First-principles data

We ran r2SCAN+rVV10 on Rb$_{2}$Sb$_{4}$S$_{7}$ (space group P-1, no. 2) and found that its E$_{f}$ is -0.7 eV/atom.
We ran HSE06 on Ag$_{2}$In$_{2}$GeS$_{6}$ (space group Cc, no. 9) and found that its calculated bandgap is 2.1 eV. As measured, it has a band gap of 1.96 eV (monoclinic).
When the (11-21) surface of CaIr3B2 (space group P6/mmm) is calculated with r2SCAN, the surface energy σ is 2.1 J/m².
When Mn4SnSb3 (space group P-6m2) is calculated with r2SCAN, the mass per unit volume is 6.82 g/cm³, the energy above the convex hull of competing phases is 8 meV atom⁻¹, the E$_{coh}$ is 3.16 eV/atom and the DOS at the Fermi level is 0.39 per eV per atom.
We ran r2SCAN on the (4 0 1) Cu$_{6}$Al$_{5}$ surface (space group Cm, no. 8) and found that its surface energy σ is 1.0 J/m².
When cubic K2SiH6 (space group Fm-3m) is calculated with r2SCAN, the modulus of rigidity is 13 GPa and the tensile modulus is 32 GPa.
When η-carbide W$_{3}$Mn$_{3}$C is calculated with r2SCAN+DMFT at 600 K with a fixed double counting, the percentage of magnetic-ion-derived states at the poorer edge of the DMFT gap E$_{g}$, reported as 0 if E$_{g}$ is zero or set by a wide band is 0.00 %.
We ran G₀W₀@HSE06 with spin-orbit coupling on CaSb2Te4 (space group R-3m) and found that its signed inversion gap at the G0W0 level (negative when bands are inverted) is 0.69 eV and its classification margin from one-shot GW is 0.69 eV.
We ran r2SCAN on YAu (space group Cmcm, no. 63) and found that its average volume per atom is 24 Å^3/atom. Experimentally, YAu (Pm-3m) has a volume of 22.54 Å³/atom (diffraction).
When VP$_{2}$O$_{7}$ (space group P2$_{1}$, no. 4) is calculated with r2SCAN+U (remark: the magnetic order is undecided), the maximum local moment m$_{max}$ is 0.82 μ_B, the magnetic polarization J is 0.09 T and the E(lowest non-FM order) − E(FM) is 0.0 meV per magnetic atom.
When AlRu$_{2}$O$_{6}$ (space group P4$_{2}$/mnm, no. 136) is calculated with r2SCAN, the mass per unit volume is 6.02 g/cm³, the energy above the convex hull of competing phases is -7 meV atom⁻¹, the E$_{coh}$ is 5.42 eV/atom and the DOS at the Fermi level is 0.08 per eV per atom.
We ran the RPA on formation and cohesion (on r2SCAN's orbitals) on Ti$_{3}$AlC$_{2}$ MAX phase (remark: from hcp Ti) and found that its compound formation energy from RPA total energies is -0.825 eV/atom.